Calculated properties

At the HSE06 level, MgZn3S2Se2 in R3m shows a calculated minimum vertical band gap of 2.643 eV.
At the evGW@r2SCAN level, trigonal AlGa7S8 in #156 shows a calculated minimum vertical band gap of 3.469 eV.
According to r2SCAN, monoclinic SnCdK2S3Se in #8 has a calculated minimum vertical band gap of 1.873 eV.
At the MS1 level, rhombohedral Be4NaP3 in #166 (constrained to the NaBe4As3 lattice) shows a calculated minimum vertical band gap of 2.413 eV.
At the r2SCANh level, trigonal Be3Hg3Se4Te2 in #156 shows a calculated minimum vertical band gap of 0.428 eV.
At the HISS level, NiO2F2 in P-1 shows a calculated minimum vertical band gap of 2.704 eV.
At the HSE06 level, Cs4RbCuO2Te in P4/mmm shows a calculated minimum vertical band gap of 1.966 eV.
According to PBEsol, orthorhombic ScSbO4 in #65 has a calculated minimum vertical band gap of 1.538 eV.
At the LDA level, 2H-ScCuO2 in P63/mmc (-3% uniaxial strain along [1-100], other dimensions held) shows a calculated minimum vertical band gap of 2.266 eV. As measured, unstrained ScCuO2 (3-layer polytype, R-3m) has an optical gap of 3.88 eV (powder, UV-vis absorption spectra).
At the WC level, orthorhombic Ag2SrGeS4 in #23 (constrained to the BaAg2GeS4 lattice) shows a calculated minimum vertical band gap of 0.759 eV.
At the HSE06 level, monoclinic Ni4Ti2ZrHfGe4 in #6 shows a calculated minimum vertical band gap of 0.818 eV.
According to HISS, orthorhombic PbSn3Si2 in #44 (constrained to the Sn3GeSi2 lattice) has a calculated minimum vertical band gap of 0.547 eV.
At the WC level, cubic Al3GaN4 in #215 shows a calculated minimum vertical band gap of 3.356 eV. When Al0.75Ga0.25N (alloy, wurtzite, P63mc) is measured, the band gap is 5.25 eV (film, 300 K, deep-UV photoluminescence).
At the HSEsol level, trigonal CdAgLaP2 in #156 shows a calculated minimum vertical band gap of 1.448 eV.
According to HSE06+D3(BJ), SnGe2S5Te in P1 has a calculated minimum vertical band gap of 1.153 eV.
According to LDA, tetragonal RbCs3S2 in #115 has a calculated minimum vertical band gap of 1.679 eV.
According to GW (G₀W₀@r2SCAN), tetragonal Zn3CaTe4 in #115 has a calculated minimum vertical band gap of 2.403 eV.
According to DD-r2SCANH, orthorhombic Zn3SnSe2Te2 in #38 has a calculated minimum vertical band gap of 2.090 eV.
At the HSE12s level, trigonal GaB3N3As in #156 (remark: doubtful) shows a calculated minimum vertical band gap of 0.555 eV.
At the r2SCAN level, tetragonal ZnHgTe2 in #115 (+1.5% equibiaxial strain in (001)) shows a calculated minimum vertical band gap of 0.466 eV.
According to DD-r2SCANH, zinc-blende cadmium(II) sulfide has a calculated minimum vertical band gap of 2.434 eV. When CdS (F-43m) is measured, the band gap is 2.42 eV (sphalerite, 298 K).
According to evGW@r2SCAN, monoclinic Al3InP2Sb2 in #8 (-2% equibiaxial strain in (001)) has a calculated minimum vertical band gap of 1.874 eV.
At the PBEsol level, RbAlC2O6 in R-3 shows a calculated minimum vertical band gap of 4.999 eV.
According to DD-r2SCANH, cinnabar-type mercury(II) selenide (+3% equibiaxial strain in (11-20)) has a calculated minimum vertical band gap of 1.810 eV. In experiments on unstrained HgSe (F-43m), the band gap is 0.0 eV (zero-gap material).
According to LDA, tetragonal CuCaTeF in #129 has a calculated minimum vertical band gap of 1.423 eV.
According to r2SCAN, monoclinic Sc2Sr2O5 in #12 (under 5 GPa) has a calculated minimum vertical band gap of 3.950 eV.
At the GW (G₀W₀@HSE06) level, trigonal ZrInNaF6 in #149 shows a calculated minimum vertical band gap of 7.672 eV.
At the CAM-B3LYP level, SrGa2P2 in R-3m shows a calculated minimum vertical band gap of 3.277 eV.
According to evGW0@r2SCAN, rhombohedral barium titanium oxide in #160 has a calculated minimum vertical band gap of 4.667 eV. Experimentally, BaTiO3 (tetragonal, P4mm) has a smallest direct gap of 3.13 eV (single crystal, 298 K, from k^2 extrapolation, optical absorption edge).
According to r2SCANh+SOC, rhombohedral Zn4Mg3Te7 in #160 has a calculated minimum vertical band gap of 2.144 eV.
According to HSE06+D3(BJ), Zr2SnS5Te in P1 has a calculated minimum vertical band gap of 1.407 eV.
At the r2SCAN+rVV10 level, orthorhombic AlInCaS4 in #63 shows a calculated minimum vertical band gap of 1.901 eV.